Calculated properties

When orthorhombic Fe<sub>2</sub>PbO<sub>4</sub> [Pnma, orthorhombic] (double counting: following, bands: pbesol, kelvin: 600, wavelength: 633) is calculated with PBEsol+DMFT at 600 K with no U on the anions, the computed paramagnetic bandgap E<sub>g</sub> in the dynamical mean-field theory optics calculation is 1.8 eV, the R(633 nm) from DMFT is 22 %, the absorption coefficient at a wavelength of 633 nm from dynamical mean-field theory is 3.2 per μm, the photon energy at which an insulator's DMFT absorption coefficient reaches 5 μm⁻¹ is 2.2 eV and the DMFT-calculated solar absorptivity of the insulator at a film thickness of 200 nm is 32 %.
We ran r2SCAN+DMFT at 600 K with no U on the anions on tetragonal chromium(II,III) oxide [I4<sub>1</sub>/amd, tetragonal] (double counting: following, bands: r2scan, kelvin: 600, wavelength: 633) and found that its computed paramagnetic bandgap E<sub>g</sub> in the dynamical mean-field theory optics calculation is 1.7 eV, its R(633 nm) from DMFT is 21 %, its absorption coefficient at a wavelength of 633 nm from dynamical mean-field theory is 4.8 per μm, its photon energy at which an insulator's DMFT absorption coefficient reaches 5 μm⁻¹ is 2.0 eV and its DMFT-calculated solar absorptivity of the insulator at a film thickness of 200 nm is 39 %.
We ran PBEsol+DMFT at 600 K with no U on the anions on orthorhombic manganese dioxide [Pbcn, orthorhombic] (double counting: following, bands: pbesol, kelvin: 600, wavelength: 633) and found that its computed paramagnetic bandgap E<sub>g</sub> in the dynamical mean-field theory optics calculation is 1.2 eV, its R(633 nm) from DMFT is 33 %, its absorption coefficient at a wavelength of 633 nm from dynamical mean-field theory is 17.8 per μm, its photon energy at which an insulator's DMFT absorption coefficient reaches 5 μm⁻¹ is 1.4 eV and its α<sub>sol</sub> (200 nm film, DMFT) is 67 %. Measurements on MnO2 (P42/mnm) find a band gap of 0.26 eV (powder).
When tetragonal NbCrMnO<sub>6</sub> [P4<sub>2</sub>nm, tetragonal] (double counting: following, bands: r2scan, kelvin: 600, wavelength: 633) is calculated with r2SCAN+DMFT at 600 K with no U on the anions, the computed paramagnetic bandgap E<sub>g</sub> in the dynamical mean-field theory optics calculation is 1.4 eV, the R(633 nm) from DMFT is 23 %, the absorption coefficient at a wavelength of 633 nm from dynamical mean-field theory is 2.7 per μm, the photon energy at which an insulator's DMFT absorption coefficient reaches 5 μm⁻¹ is 2.2 eV and the DMFT-calculated solar absorptivity of the insulator at a film thickness of 200 nm is 35 %.
When ilmenite-type MnNiO<sub>3</sub> (double counting: following, bands: r2scan, kelvin: 600, wavelength: 633) is calculated with r2SCAN+DMFT at 600 K with no U on the anions, the computed paramagnetic bandgap E<sub>g</sub> in the dynamical mean-field theory optics calculation is 1.9 eV. In the lab, MnNiO3 (rhombohedral, R-3) shows a band gap of 2.2 eV (nanostructure, UV-visible absorption).